Simulation summary

Experimentally, ZnSe (P63mc) has a volume of 22.39 Å³/atom (diffraction). Calculations on wurtzite zinc selenide with PET-MAD-S 1.6+D3(BJ) (machine-learned potential) yield a V/N of 22 Å³ per atom.